SnSiGe2 (P-4m2) by PBEsol -> volume 24.6 Å³ per atom
h-BN (P63/mmc), under biaxial strain of +1.5% in the (0001) plane by r2SCAN+rVV10 -> volume 9.1 Å³ per atom [experiment: unstrained BN (P63/mmc): volume = 9.04 Å³/atom (diffraction)]
triclinic CuWS4 (P-1) by PBE -> volume 19.4 Å³ per atom
B2 LuHg by MACE-MPA-0 (machine-learned potential) -> volume 24.2 Å³ per atom [experiment: volume = 23.46 Å³/atom (diffraction)]
orthorhombic CoPd (Pmmn), under biaxial strain of +0.75% in the (010) plane by PET-OMat-S (machine-learned potential) -> volume 13.4 Å³ per atom
monoclinic InGaTeSe (P2/m), P = 1 GPa by r2SCAN -> volume 25.3 Å³ per atom
FeTeSe (Pmn21) by PBEsol -> volume 18.1 Å³ per atom
orthorhombic NbReB (Fmmm), ε_[001] = +3%, uniaxial by PBEsol -> volume 12.4 Å³ per atom
HgZn3Te4 (P3m1), +3% biaxial strain in the (11-20) plane by r2SCAN -> volume 31.4 Å³ per atom
Lu2CoIn3 (P63/mmc), -1.2% uniaxial strain along [0001] by PBEsol -> volume 20.5 Å³ per atom
cubic perovskite SnHfO3 by PBE+U -> volume 14.2 Å³ per atom
cubic Fe6AlBiN2 (Fm-3m) by PBEsol -> volume 11.3 Å³ per atom